Benchmark for C5H3Cl2NS5 (P-1)

Volume. Measurements give 17.06 Å³/atom (298 K, diffraction). Calculations give 16.25 Å³/atom with r2SCAN+rVV10.